First-principles data

r²SCAN predicts that monoclinic gadolinium oxide (remark: the magnetic order is undecided) has a maximum local moment m_max of 6.85 μ_B, a magnetization of 0.00 T and a FM stabilisation energy against the most favourable competing order of -4 meV per magnetic atom.
r²SCAN gives monoclinic RbCuMn3S4 [P2/m] a maximum local moment m_max of 3.83 μ_B, a magnetization of 0.00 T and an abs((N_↑ − N_↓)/(N_↑ + N_↓)) at EF of 0.0 %.
r2SCAN+U gives triclinic FeAuF6 [P-1] a maximum local moment m_max of 3.90 μ_B, a magnetization of 0.00 T and a FM stabilisation energy against the most favourable competing order of -2 meV per magnetic atom.
r2SCAN+rVV10 gives monoclinic Ta7Co4B7Te2 [Cm] (remark: the magnetic order is undecided) a maximum local moment m_max of 0.33 μ_B.
r²SCAN gives tetragonal V3Mn2 [P4/nmm] a maximum local moment m_max of 3.14 μ_B, a magnetization of 0.00 T and an abs((N_↑ − N_↓)/(N_↑ + N_↓)) at EF of 0.0 %.
GGA-PBE gives cubic Gd2NiAu [Fm-3m] a maximum local moment m_max of 7.00 μ_B, a magnetization of 0.00 T, an abs((N_↑ − N_↓)/(N_↑ + N_↓)) at EF of 0.0 % and a FM stabilisation energy against the most favourable competing order of -6 meV per magnetic atom.
r²SCAN predicts that monoclinic Ni9Bi [C2/m] (remark: the magnetic order is undecided) has a maximum local moment m_max of 0.82 μ_B, a magnetization of 0.54 T, an abs((N_↑ − N_↓)/(N_↑ + N_↓)) at EF of 69 % and a FM stabilisation energy against the most favourable competing order of 0.0 meV per magnetic atom.
r²SCAN gives monoclinic BaCoMnOSe2 [P2_1/m] a maximum local moment m_max of 3.66 μ_B, a magnetization of 0.00 T and a FM stabilisation energy against the most favourable competing order of -170 meV per magnetic atom.
GGA-PBE gives U4Pt2C3 [P4/mmm] a maximum local moment m_max of 1.92 μ_B, a magnetization of 0.45 T, an abs((N_↑ − N_↓)/(N_↑ + N_↓)) at EF of 65 % and a FM stabilisation energy against the most favourable competing order of 2 meV per magnetic atom.
r²SCAN predicts that cubic Mn2RuRh [Fm-3m] has a maximum local moment m_max of 3.63 μ_B, a magnetization of 0.00 T, an abs((N_↑ − N_↓)/(N_↑ + N_↓)) at EF of 0.0 % and a FM stabilisation energy against the most favourable competing order of -13 meV per magnetic atom.
r²SCAN gives Li2CoF4 [P1] (remark: the magnetic order is undecided) a maximum local moment m_max of 2.58 μ_B, a magnetization of 0.24 T and a FM stabilisation energy against the most favourable competing order of -8 meV per magnetic atom.
PBE+U predicts that NiB2O4 [C2/c] has a maximum local moment m_max of 1.73 μ_B, a magnetization of 0.00 T and a FM stabilisation energy against the most favourable competing order of -5 meV per magnetic atom.
HSE gives hexagonal LaGdF6 [P-6m2] a maximum local moment m_max of 6.89 μ_B, a magnetization of 0.78 T and a FM stabilisation energy against the most favourable competing order of 0.0 meV per magnetic atom.
r2SCAN+U predicts that YFe2O4 [P2/m] has a maximum local moment m_max of 3.86 μ_B, a magnetization of 0.00 T and a FM stabilisation energy against the most favourable competing order of -65 meV per magnetic atom.
r2SCAN+rVV10 gives tetragonal Cs3PtO4 [I4/mmm] a maximum local moment m_max of 0.84 μ_B, a magnetization of 0.00 T and a FM stabilisation energy against the most favourable competing order of -15 meV per magnetic atom.
r²SCAN predicts that monoclinic CrMn3Sb4 [P2/m] has a maximum local moment m_max of 3.98 μ_B, a magnetization of 0.98 T, an abs((N_↑ − N_↓)/(N_↑ + N_↓)) at EF of 28 % and a FM stabilisation energy against the most favourable competing order of 45 meV per magnetic atom.
r²SCAN predicts that rhombohedral ZrFeBe2 [R-3m] has a maximum local moment m_max of 2.50 μ_B, a magnetization of 0.37 T and an abs((N_↑ − N_↓)/(N_↑ + N_↓)) at EF of 5 %.
r²SCAN predicts that trigonal OsReBr6 [P-31m] has a maximum local moment m_max of 1.64 μ_B, a magnetization of 0.00 T and a FM stabilisation energy against the most favourable competing order of -59 meV per magnetic atom.
LDA gives Ti3Al [Fm-3m] a maximum local moment m_max of 0.52 μ_B, a magnetization of 0.19 T, an abs((N_↑ − N_↓)/(N_↑ + N_↓)) at EF of 17 % and a FM stabilisation energy against the most favourable competing order of 12 meV per magnetic atom.
r2SCAN+U gives tetragonal BaLaFeO4 [I4mm] a maximum local moment m_max of 3.88 μ_B, a magnetization of 0.00 T and a FM stabilisation energy against the most favourable competing order of -209 meV per magnetic atom.
r²SCAN predicts that tetragonal BaVHO2 [P4/mmm] has a maximum local moment m_max of 1.38 μ_B, a magnetization of 0.00 T and a FM stabilisation energy against the most favourable competing order of -137 meV per magnetic atom.
r2SCAN+rVV10 predicts that perovskite copper selenite has a maximum local moment m_max of 0.67 μ_B, a magnetization of 0.20 T and a FM stabilisation energy against the most favourable competing order of 7 meV per magnetic atom. Experimentally, it has a saturation moment per atom of 0.14 μB (powder, magnetometry). Experimentally, CuSeO3 (monoclinic, P21/c) has an ordered moment of 0.46 μB (for Cu, 1.5 K, neutron diffraction).
r²SCAN gives rhombohedral Cs2SrCeCl6 [R-3m] a maximum local moment m_max of 1.53 μ_B, a magnetization of 0.06 T, an abs((N_↑ − N_↓)/(N_↑ + N_↓)) at EF of 94 % and a FM stabilisation energy against the most favourable competing order of 13 meV per magnetic atom.
GGA-PBE gives hexagonal BaUN2 [P6_3/mmc] a maximum local moment m_max of 1.07 μ_B, a magnetization of 0.27 T, an abs((N_↑ − N_↓)/(N_↑ + N_↓)) at EF of 74 % and a FM stabilisation energy against the most favourable competing order of 8 meV per magnetic atom.
r²SCAN gives tetragonal CeCuSbF [P4/nmm] a maximum local moment m_max of 1.01 μ_B, a magnetization of 0.00 T and a FM stabilisation energy against the most favourable competing order of -39 meV per magnetic atom.
r²SCAN predicts that GdRe4GeSi [Amm2] has a maximum local moment m_max of 7.07 μ_B, a magnetization of 0.00 T, an abs((N_↑ − N_↓)/(N_↑ + N_↓)) at EF of 0.0 % and a FM stabilisation energy against the most favourable competing order of -3 meV per magnetic atom.
r2SCAN+U predicts that monoclinic Lu2NiMnO6 [P2_1/c] has a maximum local moment m_max of 2.70 μ_B, a magnetization of 0.55 T and a FM stabilisation energy against the most favourable competing order of 9 meV per magnetic atom. As measured, it has a saturation moment per atom of 0.52 μB (2.5 K, magnetometry).
r²SCAN gives tetragonal Ca4EuO5 [I4/m] a maximum local moment m_max of 6.60 μ_B, a magnetization of 0.57 T, an abs((N_↑ − N_↓)/(N_↑ + N_↓)) at EF of 93 % and a FM stabilisation energy against the most favourable competing order of 4 meV per magnetic atom.
r²SCAN predicts that Sr2Fe3O6Cl [Fmm2] has a maximum local moment m_max of 3.50 μ_B, a magnetization of 0.00 T and a FM stabilisation energy against the most favourable competing order of -451 meV per magnetic atom.
r²SCAN gives cubic Gd3GaN [Pm-3m] a maximum local moment m_max of 7.00 μ_B, a magnetization of 2.30 T, an abs((N_↑ − N_↓)/(N_↑ + N_↓)) at EF of 42 % and a FM stabilisation energy against the most favourable competing order of 12 meV per magnetic atom.
r2SCAN+U predicts that Li2Mn3F12 [Cmm2] (remark: the magnetic order is undecided) has a maximum local moment m_max of 4.12 μ_B, a magnetization of 0.66 T and a FM stabilisation energy against the most favourable competing order of 0.0 meV per magnetic atom.
r²SCAN gives Ba2TiO3 [Immm] (remark: the magnetic order is undecided) a maximum local moment m_max of 0.19 μ_B, a magnetization of 0.00 T, an abs((N_↑ − N_↓)/(N_↑ + N_↓)) at EF of 0.0 % and a FM stabilisation energy against the most favourable competing order of -4 meV per magnetic atom.